Calculations on V on Li's site in Li2O (space group Fm-3m) with DD-RSH-CAM yield an ε(+4/+3) − E_v of 0.61 eV and an E_c − ε(+2/+1) of 4.00 eV.
Calculations on La3PdGe3 (space group Imm2) with DFT (r2SCAN) yield a volume of 25.6 Å^3/atom.
Calculations on Au-197 Moessbauer spectrometry of Au6GeBi2 (space group P-3m1) with DFT (r2SCAN) yield a QS(Au) of -0.76 mm/s, an Au-site V_zz of -7.13 ×10²¹ V/m² and an Au quadrupolar asymmetry parameter η_Q of 0.25.
With DFT (r2SCAN), we obtain for SrGeS2 (space group Pm) a phonon free energy at 200 K of 8 meV/atom.
With r2SCAN+rVV10, we obtain for Sr2Ga (space group I4/mmm) a Fermi-level density of states of 0.43 per eV per atom and a bare electronic specific heat coefficient γ of 3.06 mJ/(mol K²).
Calculations on ZnBeGe2N4 (space group I-4) with DFT (r2SCAN) yield a polaronic hole mass of 1.3 m_e.
Calculations on MnRhSbO6 (space group C2/c) with hybrid DFT (HSE06) yield a calculated electronic band gap of 0.63 eV.
With DFT (r2SCAN), we obtain for NiPt3 (space group Pmm2) an average Bader volume per Ni atom of 10.5 Å³ and an average Bader volume per Pt atom of 15.9 Å³.
Calculations on NbRhPt (space group Cmcm) with DFT (r2SCAN) yield a Rh quadrupolar asymmetry parameter η_Q of 0.79.
Calculations on Na2CeBiS4 (space group P2/m) with r2SCAN shifted to the HSE06 gap yield an index of refraction at 589 nm for light polarized perpendicular to the ab-plane of 2.27, a refractive index at 589 nm for light polarized along a of 2.42 and a refractive index along the b axis at 589 nm of 2.45.
Calculations on Pd7Pt3 (space group C2/m) with r2SCAN + spin-orbit coupling yield a MCA constant of 3.33 MJ/m³, a magnetocrystalline anisotropy (MCA) of 0.31 meV per magnetic atom, an anisotropy field of 29 T, a dimensionless magnetic hardness (κ) of 6.98 and a BH_max limit of 17 kJ/m³.
Calculations on lanthanum copper oxytelluride (space group P4/nmm) (on the r2SCAN structure) with G0W0@r2SCAN, plus r2SCAN's shift by spin-orbit coupling yield a calculated E_g^dir of 2.25 eV. In experiments on it, the band gap is 2.4 eV (powder, optical measurement).
Calculations on CoGeRuO6 (space group P-31c) with hybrid DFT (HSE06) yield a largest absolute integrated magnetization in any Co atomic sphere of 3.21 μB and a largest absolute integrated magnetization in any Ru atomic sphere of 1.74 μB.
Calculations on V4Ge2CN (space group P-3m1) with r2SCAN + spin-orbit coupling yield a MCA constant of -0.041 MJ/m³ and a magnetocrystalline anisotropy (MCA) of -0.012 meV per magnetic atom.
With r2SCAN shifted to the HSE06 gap, we obtain for FeON (space group I4/mmm) a n at 589 nm of 4.28.
With r2SCAN with HSE06 band edges, we obtain for interstitial Ca in Ca3AsN (space group Pnma) (in the growth that favours it most) (remark: further charges may be stable) a defect formation energy at the valence band maximum (q = +2) of 0.54 eV.
Calculations on strontium chromite (space group I4/mcm) with r2SCAN+U yield a formation energy relative to the convex hull of 32 meV/atom and a calculated density of 5.59 g cm⁻³.
With r2SCAN with HSE06 band edges, we obtain for Cr on Sr's site in cubic SrTiO3 (space group Pm-3m) (in the growth that favours it most) (remark: The perfect crystal gains by a distortion that a defect or a carrier set off in another calculation, so it is probably unstable at 0 K, and these numbers are for the undistorted form) a defect formation energy at the valence band maximum (q = +2) of -2.73 eV, a defect formation energy at the valence band maximum (q = +1) of -1.61 eV and a defect formation energy at the valence band maximum (q = 0) of 1.51 eV.
Calculations on Sr4V2O4(Se2O5)(SeO3)4 (space group Fdd2) (on the r2SCAN structure) with G0W0@r2SCAN yield a calculated E_g^dir of 5.09 eV. In the lab, it shows a band gap of 2.66 eV (powder, UV-vis diffuse reflectance).
With r2SCAN + spin-orbit coupling, we obtain for electrons in the conduction band of YNb3S6 (space group P6_3/mcm) (remark: The undoped crystal's own electrons and holes change the coefficient by 10 μV/K or more up to 10¹⁸ per cm³ at 600 K and up to 10¹⁹ at 900 K, and the second set's often at heavier doping and lower temperature too. Those values hang on the gap, and on giving electrons and holes the same relaxation time. r2SCAN usually makes a gap too narrow. HSE06 gives these bands a gap of 0.85 eV) a thermoelectric power at 300 K and a carrier density of 1e+21 cm⁻³ of -37 uV/K.
Calculations on an Al-on-Ti substitution (Al_Ti) in Ba4PtTi2O10 (space group Cmce) (in the growth that favours it most) with r2SCAN with HSE06 band edges yield a formation energy with the Fermi level at midgap of -0.29 eV.
With r2SCAN+rVV10, we obtain for Rb2PaSnTe4 (space group P2/m) a calculated E_g^dir of 0.76 eV and a bandgap calculated with spin–orbit coupling (SOC) of 0.53 eV.
Calculations on ordered Bi2Te1.5S1.5 (space group R3m) with r2SCAN + spin-orbit coupling (remark: The undoped crystal's own electrons and holes change the coefficient by 10 μV/K or more up to 10¹⁹ per cm³ at 300 K, up to 10²⁰ at 600 K and up to 10²⁰ at 900 K, and the second set's often at heavier doping and lower temperature too. Those values, of which some even have their sign reversed, hang on the gap, and on giving electrons and holes the same relaxation time. r2SCAN usually makes a gap too narrow. HSE06 gives these bands a gap of 0.03 eV) yield a thermopower S (undoped, a direction, 300 K) of 15 uV/K, a thermopower S (undoped, a direction, 600 K) of 1 uV/K, a thermopower S (undoped, a direction, 900 K) of -17 uV/K, a S_c (undoped, 300 K) of 13 uV/K, a S_c (undoped, 600 K) of 123 uV/K and a S_c (undoped, 900 K) of 186 uV/K.
Calculations on PbMgMnCl6 (space group P-31c) with r2SCAN + spin-orbit coupling yield a Mn orbital moment for magnetization along the c axis of 0.005 μB and an orbital magnetic moment of manganese with spins along [1 −1 0] of 0.005 μB.